Simulation summary

Calculations on Dy2O3 (P-3m1) with DFT-r2SCAN yield a cell volume per atom of 13.5 Å³/atom. In the lab, Dy2O3 (Ia-3) shows a volume of 15.01 Å³/atom (diffraction).